Calculated properties

When a neutral W vacancy in WGa4 [Im-3m] (40-atom cell, W-rich) is calculated with SevenNet-0 (machine-learned potential), the E_form is 0.85 eV.
We ran PET-MAD-S 1.6 (machine-learned potential) on a neutral Zr-site vacancy (V_{Zr}) (14-fold site) in Zr₂In [P6₃/mmc] (Zr-rich environment, 36 atoms per supercell) and found that its E_form is 1.90 eV.
We ran HSEsol on a substitutional S impurity at the Cl site (S_{Cl}) (4-fold site) in potassium trichlorocadmate (KCdCl₃) [Imma] (1/18 substitution) and found that its calculated widest band gap in the vicinity of the Fermi level is 1.858 eV, its calculated HOMO-LUMO gap is 1.858 eV, its net μ_spin per cell is 1 μB and its largest atomic spin magnetic moment is 0.696 μB.
When the InAuCuBi(11-20) surface [P3m1] (film thickness 8.7 Å) is calculated with MS-PBEl, the workfunction is 4.29 eV.
When CsTlTeSe2 [C2/m] is calculated with MACE-MPA-0+D3(BJ) (machine-learned potential), the volume per atom is 36.6 Å^3/atom.
When the Nb₅Mo(110) surface [P4/mmm] (film thickness 4.6 Å) is calculated with PBEsol (remark: doubtful), the electronic DOS in a window of about ±0.2 eV centered on the Fermi energy is 1.206 states/eV per atom.
We ran HSE06 on neutral interstitial Co (Coᵢ) in La₆CoZn₂ [P-62m] (cell size N_atoms = 27) and found that its electronic DOS in a window of about ±0.4 eV centered on the Fermi energy is 0.852 states/eV per atom.
When Rb₂PdH₄ [I4/mmm] is calculated with PBEsol, the volume per atom is 20.7 Å^3/atom. When Rb2PdH4 (P42/mnm) is measured, the volume is 20.60 Å³/atom (diffraction).
We ran HSEsol on WCrFeAl [F-43m] and found that its electronic DOS in a window of about ±0.2 eV centered on the Fermi energy is 0.509 states/eV per atom, its spin polarization P close to the Fermi level is -99.14 % and its largest atomic spin magnetic moment is 1.782 μB.
We ran PET-MAD-S 1.6 (machine-learned potential) on Rb₂KAt₃ [P-3m1] and found that its formation energy from the elements is -1.56 eV atom⁻¹.
When a substitutional Si impurity at the Al site (Si_{Al}) in Ta₆AlGe [Pm-3] (1/4 substitution) is calculated with LDA, the electronic DOS in a window of about ±0.4 eV centered on the Fermi energy is 1.036 states/eV per atom.
When the CaCoPdGe₂(100) surface [I-4m2] (film thickness 6.1 Å) is calculated with HSE06 (remark: doubtful), the net spin moment is 0.32 Bohr magnetons per atom.
When CaPt₂In₇ [I4/mmm] is calculated with SOGGA, the electronic DOS in a window of about ±0.4 eV centered on the Fermi energy is 0.366 states/eV per atom.
We ran r2SCAN on a substitutional Ni impurity at the Au site (Ni_{Au}) in Ba₅Rh₂Au [Fmmm] (1/4 substitution) and found that its lattice parameter a is 11.81 Å, its lattice parameter b is 11.82 Å, its unit cell dimension c is 15.58 Å, its average distance from the dopant site to its 10 nearest neighbors is 3.610 Å and its atomic volume change ΔΩ/Ω0 is -0.859 %.
We ran HSE06 on the SrScAs(100) surface [P4/nmm] (film thickness 6.4 Å) (remark: doubtful) and found that its electron affinity χ is 2.91 eV.
We ran HSE06 on the Y₂SiSe(11-20) surface [R-3m] (film thickness 6.1 Å) and found that its calculated band gap Eg is 0.00 eV.
We ran HSE06 on MgHfAs [Fmmm] and found that its calculated band gap Eg is 0.00 eV.
When As substituting for Sn in Cu10Sn3 [P63/m] (1 in 6) is calculated with r2SCAN, the lattice parameter a is 7.278 Å, the unit cell dimension c is 7.811 Å, the average distance from the dopant site to its 13 nearest neighbors is 2.740 Å and the atomic volume change ΔΩ/Ω0 is -0.850 %.
When a substitutional Te impurity at the Se site (Te_{Se}) (site 1 of 3) in Nb₂W₂S₅Se₃ [Pm] (1/6 substitution) is calculated with HSE06+D3(BJ) (remark: doubtful: the cell isn't fully relaxed), the substitution energy E_sub is 0.86 eV.
We ran MACE-MPA-0 (machine-learned potential) on a neutral Si-site vacancy (V_{Si}) (site 3 of 3) in NbSi₇C₈ [P-4m2] (relative to the pure elements, supercell of 64 atoms) and found that its E_form is 5.71 eV.
We ran LDA on the FePt₂Au(110) surface [P4/mmm] (film thickness 3.9 Å) (remark: doubtful: it includes the strain energy of another functional's geometry) and found that its specific surface energy is 2.31 J m-2.
We ran r²SCAN+SOC on a substitutional Mo impurity at the W site (Mo_{W}) (next to 1 C and 5 N) in NbW₃CN₃ [Cm] (1/9 substitution) and found that its electronic DOS in a window of about ±0.4 eV centered on the Fermi energy is 0.354 states/eV per atom.
We ran PBEsol on a (100) film of CePd2Si2 (about 8 Å thick) and found that its spin polarization P close to the Fermi level is 52.97 % and its largest atomic spin magnetic moment is 0.879 μB.
We ran LDA on a substitutional In impurity at the Ag site (In_{Ag}) (next to 5 Ag and 7 Au) in Au₇Ag₅ [C2/m] (1/15 substitution) (remark: doubtful) and found that its electronic DOS in a window of about ±0.4 eV centered on the Fermi energy is 0.245 states/eV per atom.
We ran HISS on In₂Te [P-3m1] (remark: doubtful) and found that its electronic DOS in a window of about ±0.4 eV centered on the Fermi energy is 0.224 states/eV per atom.
We ran r2SCAN on Cu₃Al₄ [R-3m] and found that its electronic DOS in a window of about ±0.2 eV centered on the Fermi energy is 0.309 states/eV per atom.
We ran DD-r²SCANH on a substitutional Cu impurity at the Cd site (Cu_{Cd}) in Cd₃Zn₄Se₇ [R3] (1/6 substitution) and found that its calculated widest band gap in the vicinity of the Fermi level is 1.323 eV, its calculated HOMO-LUMO gap is 0.693 eV, its net μ_spin per cell is 1 μB and its largest atomic spin magnetic moment is 0.465 μB.
We ran rev-vdW-DF2 on the (010) surface of Sc5As4Se [Immm] (10.8 Å film) and found that its workfunction is 4.07 eV.
We ran EV93 on a (11-20) film of magnesium carbodiimide (MgCN₂) (about 8 Å thick, with zinc in place of the outermost magnesium) and found that its ionization potential is 5.23 eV.
We ran PBEsol on the Ba₃LaO₄(100) surface [I4/mmm] (film thickness 13.4 Å) and found that its electronic DOS in a window of about ±0.2 eV centered on the Fermi energy is 0.310 states/eV per atom.
We ran PBEsol on the MgAs₂O₆(11-20) surface [P-31m] (film thickness 4.8 Å) and found that its ionization potential is 7.71 eV.
When Si₈CGe₇ [Pm] is calculated with r2SCAN, the electronic DOS in a window of about ±0.4 eV centered on the Fermi energy is 0.059 states/eV per atom.